[DFT (PBEsol)] FePtMnNi5 (P4/mmm) (remark: without LO-TO splitting): highest-frequency Γ mode without LO–TO splitting = 277 1/cm
[BEEF-vdW] BiAsSe (C2/m, No. 12) (remark: without LO-TO splitting): highest-frequency Γ mode without LO–TO splitting = 214 1/cm
[DFT-LDA] wurtzite MgTe, uniaxially strained by -2% along [11-20] (remark: without LO-TO splitting): highest-frequency Γ mode without LO–TO splitting = 272 1/cm
[r2SCAN meta-GGA] ordered K0.75Rb0.25Br (Cmmm, No. 65) (remark: without LO-TO splitting): highest-frequency Γ mode without LO–TO splitting = 137 1/cm
[PET-MAD-S 1.6 (machine-learned potential)] Mg3BeS4 (R-3m) (remark: without LO-TO splitting): highest-frequency Γ mode without LO–TO splitting = 490 1/cm
[DFT (PBEsol)] A-type Gd2O3, ε_biax = -3.6% in the (10-10) plane, all other strains zero (remark: without LO-TO splitting): highest-frequency Γ mode without LO–TO splitting = 520 1/cm; vs experiment: unstrained Gd2O3 (Ia-3): highest zone-centre phonon 569 cm⁻¹ (powder, Raman)
[DFT-LDA] cubic BaSi2, +1% equibiaxial strain in (111) (remark: without LO-TO splitting): highest-frequency Γ mode without LO–TO splitting = 371 1/cm; vs experiment: BaSi2 (orthorhombic, Pnma): highest zone-centre phonon 486 cm⁻¹ (film, Raman microscopy)
[DFT (PBEsol)] Co3Ga2Ge (Cmmm, No. 65), shear strain of +1.2% between the [100] and [001] directions (remark: without LO-TO splitting): highest-frequency Γ mode without LO–TO splitting = 267 1/cm
[DFT-LDA] K2PbSnP2 (P3m1, No. 156) (remark: without LO-TO splitting): highest-frequency Γ mode without LO–TO splitting = 310 1/cm
[DFT (PBEsol)] Cu3AlNi2 (P3m1, No. 156), in the unit cell of Ru3AlNi2 (remark: without LO-TO splitting): highest-frequency Γ mode without LO–TO splitting = 328 1/cm
[DFT (PBEsol)] MgCd2S3 (I-4m2), +0.5% uniaxial strain along [001] (remark: without LO-TO splitting): highest-frequency Γ mode without LO–TO splitting = 348 1/cm
[PET-OMat-S (machine-learned potential)] NbPtSi (P63mc, No. 186) (remark: without LO-TO splitting): highest-frequency Γ mode without LO–TO splitting = 304 1/cm
[PET-OMat-S (machine-learned potential)] TiRhAg2Al8 (P422, No. 89) (remark: without LO-TO splitting): highest-frequency Γ mode without LO–TO splitting = 323 1/cm
[rVV10] Hf3Zr2S6Se4 (P3m1, No. 156), pressure: 0.5 GPa (remark: without LO-TO splitting): highest-frequency Γ mode without LO–TO splitting = 325 1/cm
[r2SCAN meta-GGA] Zn3PdAg (C2/c), at 2.5 GPa (remark: without LO-TO splitting): highest-frequency Γ mode without LO–TO splitting = 217 1/cm
[DFT (PBEsol)] Al7P4Sb3 (R3m, No. 160) (remark: without LO-TO splitting): highest-frequency Γ mode without LO–TO splitting = 443 1/cm